Simulation summary

crystal	space group	system	method	result	experiment
Pb3CN2S2	C2/m	-	r2SCAN+rVV10	magnetic moment 0.0 μ_B/atom	-
calcium gallium arsenide (Ca3GaAs3)	Pnma	-	r²SCAN	E_form -1.2 eV per atom	-
BaGeTeO6	P312	-	HSE06	calculated bandgap energy 5.0 eV	-
olivine MgLiPO4	-	-	r²SCAN	crystallographic density Dx 3.01 g/cm^3; energy relative to the most stable decomposition products -19 meV/atom; E_coh per atom 5.35 eV per atom	-
lithium barium fluoride (Li5BaF7)	P31c	-	r²SCAN	electronic contribution to the dielectric constant 2.13; lowest zone-centre optical mode frequency 45 cm^-1; highest zone-centre vibrational frequency including the LO shift 669 cm^-1; mean infrared-active phonon frequency 84 cm^-1	-
Y-In compound YIn2	Cmmm	-	r²SCAN	E_form -0.6 eV per atom	-
hexagonal LaPO4	-	-	r²SCAN	crystallographic density Dx 3.97 g/cm^3; energy relative to the most stable decomposition products 36 meV/atom; E_coh per atom 6.38 eV per atom	LaPO4 (monazite, P21/c): density 5.08 g/cm³ (calculated from cell)
WCa2O2N2	Imma	-	HSE06	calculated direct band gap 3.46 eV	-
Y6Ru2N3	P4/mmm	-	r2SCAN+rVV10	crystallographic density Dx 6.61 g/cm^3; energy relative to the most stable decomposition products 23 meV/atom; E_coh per atom 6.12 eV per atom; N(EF) 0.35 per eV per atom	-
CoNiBe3	P2/m	-	r²SCAN	crystallographic density Dx 5.66 g/cm^3; energy relative to the most stable decomposition products 41 meV/atom; E_coh per atom 4.45 eV per atom; N(EF) 0.31 per eV per atom	-
lithium barium copper silicide (Li2BaCu2Si2)	R-3m	-	r²SCAN	crystallographic density Dx 4.20 g/cm^3; energy relative to the most stable decomposition products 59 meV/atom; E_coh per atom 3.46 eV per atom; N(EF) 0.60 per eV per atom	-
NbK2O3F	I4mm	-	HSE06	calculated bandgap energy 3.1 eV	-
YSe2S	Cmcm	-	r2SCAN+rVV10, from the optical spectrum	plasma frequency of the Drude term 7.11 eV	-
magnesium scandium tantalum oxide (Mg2ScTaO6)	R32	-	r2SCAN+rVV10	crystallographic density Dx 5.56 g/cm^3; energy relative to the most stable decomposition products 53 meV/atom; E_coh per atom 6.61 eV per atom	-
scandium hafnium selenide (Sc2HfSe4)	P2/c	wavelength: 633, thickness: 200	r2SCAN+rVV10	633 nm reflectivity contrast between light polarizations 2 points	-
GaCuSi2As4	I-42m	-	r²SCAN	crystallographic density Dx 4.82 g/cm^3; energy relative to the most stable decomposition products 18 meV/atom; E_coh per atom 3.62 eV per atom	-
rhenium phosphide (ReP3)	Pnma	-	r²SCAN	magnetic moment 0.0 μ_B/atom	-
sodium chromium telluride (NaCrTe2)	P-3m1	-	r2SCAN+rVV10	electron density-of-states effective mass 5.06 mₑ; effective electron mass mn* in the direction of lowest mass 0.61 mₑ; energy separation to the next conduction band at the CBM 0.59 eV; hole DOS mass 1.94 mₑ; hole effective mass in the lightest direction 0.55 mₑ; vertical energy spacing from the valence band edge to the next band below 0.00 eV	-
Hg2UO4	R-3m	-	r2SCAN+rVV10	magnetic moment 0.0 μ_B/atom	-
tantalum iron antimonide (TaFeSb)	P63mc	-	HSE06	calculated bandgap energy 0.0 eV	TaFeSb (F-43m): band gap 0.53 eV (room-temperature FTIR reflectance)
calcium iridium germanide (Ca2Ir2Ge)	Immm	-	r2SCAN+rVV10	V/N 20 Å³ per atom	-
YThS4Br	Pmm2	-	HSE06	calculated bandgap energy 3.0 eV	-
lithium magnesium tantalum oxide (Li3Mg4TaO8)	Cm	-	r²SCAN	E_form -2.8 eV per atom	-
Ba3Ga3SbSi2O14	P321	-	r²SCAN	V/N 14 Å³ per atom	-